{"compound": "orthorhombic Au4 Ge4 La3", "space_group": "Immm", "method": "r2SCAN meta-GGA", "total magnetic moment per atom [Bohr magnetons per atom]": 0.00}
{"compound": "tetragonal Ac2 O5 Tc1", "space_group": "P4/mmm", "method": "the learned potential PET-MAD, at its own relaxed structure and not DFT's", "MLIP-relaxed volume [Å^3/atom]": 15.12, "ΔEf (MLIP-only relaxation) [eV/atom]": -2.726, "energy above hull after MLIP-only relaxation [meV/atom]": 227}
{"compound": "rhombohedral La2 Lu3 P4", "space_group": "R3̄m", "method": "DFT (PBE)", "E_f [eV/atom]": -1.36}
{"compound": "Sr2CrSbO6", "space_group": "C2/m", "method": "DFT (r2SCAN)", "energy gap Eg of the r²SCAN calculation used as input to G₀W₀ [eV]": 1.69}
{"compound": "triclinic Co2 Na1 O8 P2", "space_group": "P1", "method": "r2SCAN meta-GGA", "mean atomic volume [Å^3/atom]": 12.7}
{"compound": "CaY2H6", "space_group": "I4/mmm", "method": "r2SCAN meta-GGA", "crystal density [g/cm3]": 3.41, "formation energy ΔEcp relative to the most competing phases [meV/atom]": 21, "atomization energy per atom [eV/atom]": 3.44, "total density of states (TDOS) at EF [per eV per atom]": 0.22}
{"compound": "tetragonal C₄H₂P₂OCl₄", "space_group": "P4̄2₁m", "method": "r2SCAN+D4", "total magnetic moment per atom [Bohr magnetons per atom]": 0.00}
{"compound": "tetragonal Au1 Se2 Tl1", "space_group": "P4/mbm", "method": "HSE06 hybrid DFT", "calculated direct gap Eg^dir [eV]": 0.91}
{"compound": "hexagonal C1 Si3 Ti5", "space_group": "P6₃/mcm", "method": "DFT (PBE)", "total magnetic moment per atom [Bohr magnetons per atom]": 0.00}
{"compound": "monoclinic Co1 F6 Mg1 Mn1", "space_group": "C2/m", "method": "r2SCAN+U", "E_f [eV/atom]": -3.05}
{"compound": "tetragonal Ag1 Hg2 In1 Se4", "space_group": "I4̄2m", "method": "r2SCAN+rVV10", "mean atomic volume [Å^3/atom]": 28.3}
{"compound": "cubic Al1 Fe1 Ru1 Ta1", "space_group": "F4̄3m", "method": "HSE06 hybrid DFT", "calculated direct gap Eg^dir [eV]": 1.36}
{"compound": "hexagonal Cl5 Rb3 V1", "space_group": "P6₃/mcm", "method": "r2SCAN+rVV10", "E_f [eV/atom]": -2.08}
{"compound": "Cs2AgIrO5", "space_group": "Fmm2", "method": "r2SCAN meta-GGA", "crystal density [g/cm3]": 5.85, "atomization energy per atom [eV/atom]": 3.80}
{"compound": "orthorhombic Co2 Lu2 Mg3", "space_group": "Cmmm", "method": "r2SCAN meta-GGA", "crystal density [g/cm3]": 6.09, "formation energy ΔEcp relative to the most competing phases [meV/atom]": 27, "atomization energy per atom [eV/atom]": 3.43, "total density of states (TDOS) at EF [per eV per atom]": 0.45}
{"compound": "orthorhombic Cd1 Cs1 Pr1 Te3", "space_group": "Cmcm", "method": "r2SCAN+rVV10", "crystal density [g/cm3]": 5.50, "formation energy ΔEcp relative to the most competing phases [meV/atom]": -22, "measured": "density 5.515 g/cm³ (orthorhombic, calculated from X-ray cell)"}
{"compound": "tetragonal B2 C1 Nd1 Pt2", "space_group": "I4/mmm", "method": "r2SCAN+rVV10", "remark": "4f moments left out", "total magnetic moment per atom [Bohr magnetons per atom]": 0.00}
{"compound": "Ac2MgSe4", "space_group": "Pnma", "method": "HSE06 hybrid DFT", "total magnetic moment per atom [Bohr magnetons per atom]": 0.00}
{"compound": "tetragonal Cu2 O3 Rb1", "space_group": "I4₁/amd", "method": "r2SCAN meta-GGA", "mean atomic volume [Å^3/atom]": 14.4}
{"compound": "hexagonal Br1 Co1 O4 Re1", "space_group": "P6₃mc", "method": "HSE06 hybrid DFT", "Eg (HSE06) [eV]": 3.04}
{"compound": "monoclinic Li5 O6 Tc1", "space_group": "C2/m", "method": "G₀W₀@r2SCAN", "minimum over k of Ec(k) − Ev(k) in r2SCAN-based G0W0 [eV]": 3.02, "minimum direct gap minus fundamental gap from G0W0 on top of r2SCAN [eV]": 0.09}
{"compound": "rhombohedral Cr1 Cu1 F6", "space_group": "R3̄", "system": "transition: Curie", "method": "LDA linear response, Monte Carlo", "linear-response Curie temperature TC [K]": 430}
{"compound": "stannite Cu2CdSiTe4", "space_group": "I-42m", "method": "r2SCAN+rVV10", "total magnetic moment per atom [Bohr magnetons per atom]": 0.00}
{"compound": "tetragonal I1 O2 Pb1 Sb1", "space_group": "I4mm", "method": "r2SCAN+rVV10", "crystal density [g/cm3]": 7.63, "formation energy ΔEcp relative to the most competing phases [meV/atom]": 70, "atomization energy per atom [eV/atom]": 3.77}
{"compound": "tetragonal F2 Pd1 Xe2", "space_group": "I4/mmm", "method": "r2SCAN meta-GGA", "crystal density [g/cm3]": 4.07, "formation energy ΔEcp relative to the most competing phases [meV/atom]": 168, "atomization energy per atom [eV/atom]": 1.88, "total density of states (TDOS) at EF [per eV per atom]": 0.40}
{"compound": "hexagonal F6 Mn1 Rb2", "space_group": "P6₃mc", "method": "r2SCAN+U", "crystal density [g/cm3]": 3.89, "measured": "density 3.98 g/cm³ (hexagonal, K2MnF6 type, X-ray density)"}
{"compound": "rhombohedral Ba1 O4 Rh2", "space_group": "R3̄m", "method": "r2SCAN meta-GGA", "crystal density [g/cm3]": 6.70, "formation energy ΔEcp relative to the most competing phases [meV/atom]": 59, "atomization energy per atom [eV/atom]": 4.99}
{"compound": "cubic Fe1 Ir1", "space_group": "Pm3̄m", "method": "r2SCAN meta-GGA", "largest atomic magnetic moment [μB]": 3.35, "magnetization [T]": 0.00, "absolute value of the spin polarization at EF [%]": 0.0, "energy change from FM to the most stable non-FM ordering [meV per magnetic atom]": -137.8}
{"compound": "rhombohedral Dy1 Li5 S4", "space_group": "R3̄m", "system": "compare: mixture", "method": "DFT-LDA", "remark": "4f levels left out", "band gap calculated within the local density approximation [eV]": 2.42}
{"compound": "triclinic Bi7 Cr3 Cs3 Sb2", "space_group": "P1", "method": "r2SCAN meta-GGA", "mean atomic volume [Å^3/atom]": 38.3}
{"compound": "Mn2CoGa", "space_group": "Imm2", "method": "r2SCAN meta-GGA", "largest atomic magnetic moment [μB]": 3.53, "magnetization [T]": 0.00, "absolute value of the spin polarization at EF [%]": 0.0, "energy change from FM to the most stable non-FM ordering [meV per magnetic atom]": -98, "measured": "Mn2CoGa (F-43m): net moment 0.512 μB/atom (at 2 K, by magnetometry, on a single crystal)"}
{"compound": "L12 Mn₃Rh", "method": "r2SCAN with spin-orbit coupling, self-consistent", "MAE per unit volume K in r2SCAN with self-consistent spin-orbit coupling [MJ/m³]": 1.50, "self-consistent r2SCAN magnetic anisotropy energy per magnetic atom [meV]": 0.175}